{"compound": "Sr2Sc2O5", "space_group": "P4/mmm, tetragonal", "method": "PBEsol", "m_e* [mₑ]": 0.74}
{"compound": "Sc4BiSe3", "space_group": "P2/c, monoclinic", "method": "MS-PBEl", "DOS within ~0.4 eV of E_F [states/eV per atom]": 0.533}
{"compound": "C6H12N2S4", "space_group": "P-1, triclinic", "method": "r2SCAN+D3(BJ)", "remark": "doubtful", "directional harmonic mean hole mass ⟨1/m_h*⟩⁻¹ [mₑ]": 2.185}
{"compound": "Zr2YSe4", "space_group": "P2/m, monoclinic", "method": "MACE-MPA-0 (machine-learned potential)", "remark": "without LO-TO splitting", "highest-frequency Γ mode without LO–TO splitting [cm⁻¹]": 212}
{"compound": "Ba3CaAg4Se2Te2F4", "space_group": "I4mm, tetragonal", "system": "(001) plane strained biaxially by +2.4%, remaining dimensions unchanged", "method": "r²SCAN", "E_strain [meV/atom]": 8.199, "average of the two in-plane principal stresses (tension taken as positive) [GPa]": 2.490}
{"compound": "t-zirconium dioxide", "method": "WC", "volume per atom [Å3/atom]": 11.2, "measured": "volume 11.16 Å³/atom (diffraction)"}
{"compound": "Zr2CoSi3", "space_group": "P63/mmc, hexagonal", "method": "HSE06", "E_form [eV/atom]": -0.63}
{"compound": "Hf5C4As", "space_group": "Immm, orthorhombic", "method": "r²SCAN", "DOS within ~0.2 eV of E_F [states/eV per atom]": 0.155, "polycrystalline shear modulus in the Voigt-Reuss-Hill approximation [GPa]": 156.6, "isotropic Young's modulus in the Voigt–Reuss–Hill (VRH) scheme [GPa]": 375.6, "Poisson's ratio (Voigt–Reuss–Hill average)": 0.199, "longitudinal wave velocity of the polycrystalline aggregate [km s⁻¹]": 5.868, "polycrystalline transverse sound velocity [km s⁻¹]": 3.596}
{"compound": "Cu2CdGeS2Te2", "space_group": "Ama2", "system": "+2.4% biaxial strain in the (100) plane", "method": "PBEsol", "calculated E_gap [eV]": 0.00}
{"compound": "Mg2CoSn", "space_group": "P63/mmc, hexagonal", "method": "r²SCAN", "E_form [eV/atom]": -0.05}
{"compound": "WRh3", "space_group": "Pm-3m", "method": "PBEsol", "volume per atom [Å3/atom]": 13.9, "measured": "WRh3 (P63/mmc): volume 14.00 Å³/atom (diffraction)"}
{"compound": "CdZnSnO4", "space_group": "Pmma, orthorhombic", "system": "uniaxial [001] strain of -3%", "method": "r²SCAN", "volume per atom [Å3/atom]": 12.8}
{"compound": "iron distannide", "space_group": "Fddd, orthorhombic", "method": "r2SCAN+rVV10", "calculated E_gap [eV]": 0.00}
{"compound": "PbMgSe2", "space_group": "P4/mmm", "method": "r²SCAN", "DOS within ~0.2 eV of E_F [states/eV per atom]": 0.264}
{"compound": "Zr3Ti3N", "space_group": "P1", "system": "at 4.5 GPa", "method": "r²SCAN", "volume per atom [Å3/atom]": 17.5}
{"compound": "Hf3ZrO8", "space_group": "P-4m2, tetragonal", "method": "r²SCAN", "E_form [eV/atom]": -3.85}
{"compound": "Cd4SSe2Te", "space_group": "Amm2", "method": "LC-ωPBE", "calculated E_gap [eV]": 5.62}
{"compound": "ZrNiSi3", "space_group": "Cmmm, orthorhombic", "method": "TASK", "DOS within ~0.2 eV of E_F [states/eV per atom]": 0.173}
{"compound": "CoTi2Te4", "space_group": "C2/m, monoclinic", "method": "r²SCAN", "θ_D from elastic constants [K]": 293.8}
{"compound": "NbCoSe2", "space_group": "P-4m2, tetragonal", "system": "biaxially strained by +3.6% in the (001) plane", "method": "HSEsol", "largest atomic spin magnetic moment [Bohr magnetons]": 1.901}
{"compound": "Ta6GeSb", "space_group": "Pm-3, cubic", "method": "MACE-MPA-0 (machine-learned potential)", "remark": "without LO-TO splitting", "highest-frequency Γ mode without LO–TO splitting [cm⁻¹]": 158}
{"compound": "TaPtSe4", "space_group": "P2/m, monoclinic", "method": "PET-OMat-S (machine-learned potential)", "remark": "doubtful: it includes the strain energy of another functional's geometry", "E − E(P-3m1 order, 0% unlike pairs) [meV/atom]": 90.04}
{"compound": "sulfur", "space_group": "P21/c, monoclinic", "system": "(010) plane strained biaxially by +2%, remaining dimensions unchanged", "method": "PET-OMAD-S+D3(BJ) (machine-learned potential)", "remark": "doubtful: it relaxed to a cell whose proportions differ from the given one's by over 8%", "E_strain [meV/atom]": 1.889, "average of the two in-plane principal stresses (tension taken as positive) [GPa]": 0.664}
{"compound": "HfZr3P4", "space_group": "P3m1", "method": "vdW-DF-C09", "DOS within ~0.4 eV of E_F [states/eV per atom]": 0.304}
{"compound": "Tl2SbBi", "space_group": "F-43m", "method": "LDA", "remark": "doubtful: it includes the strain energy of another functional's geometry", "E − E(P-4m2 ordering) [meV/atom]": 0.561}
{"compound": "AgSnBi", "space_group": "P-43m, cubic", "method": "r²SCAN", "volume per atom [Å3/atom]": 27.4}
{"compound": "Fe3RhSi4", "space_group": "R3, rhombohedral", "method": "r²SCAN", "remark": "doubtful", "wavenumber of the lowest-lying optical phonon at the Brillouin zone centre (negative if imaginary) [cm⁻¹]": 133.6}
{"compound": "CsZnP", "space_group": "P-6m2", "system": "-2.4% uniaxial strain along [1-100]", "method": "HSE06", "⟨ε_⊥⟩ [%]": 0.473}
{"compound": "Mg2LaPt", "space_group": "Cmcm, orthorhombic", "method": "BEEF-vdW", "DOS within ~0.2 eV of E_F [states/eV per atom]": 0.576}
{"compound": "Cs2K2Mg4Sb3As", "space_group": "I4mm, tetragonal", "method": "r²SCAN", "directional harmonic mean hole mass ⟨1/m_h*⟩⁻¹ [mₑ]": 0.560, "polycrystalline shear modulus in the Voigt-Reuss-Hill approximation [GPa]": 11.96, "isotropic Young's modulus in the Voigt–Reuss–Hill (VRH) scheme [GPa]": 29.82, "elastic modulus C11 [GPa]": 52.43, "elastic modulus C12 [GPa]": 7.84}
{"compound": "CoPtPdSi3", "space_group": "P4mm, tetragonal", "method": "LDA", "volume per atom [Å3/atom]": 12.6}
{"compound": "RbTiBr3", "space_group": "P63/mmc, hexagonal", "system": "biaxially strained by -1.6% in the (11-20) plane", "method": "PET-OMat-S (machine-learned potential)", "volume per atom [Å3/atom]": 31.0}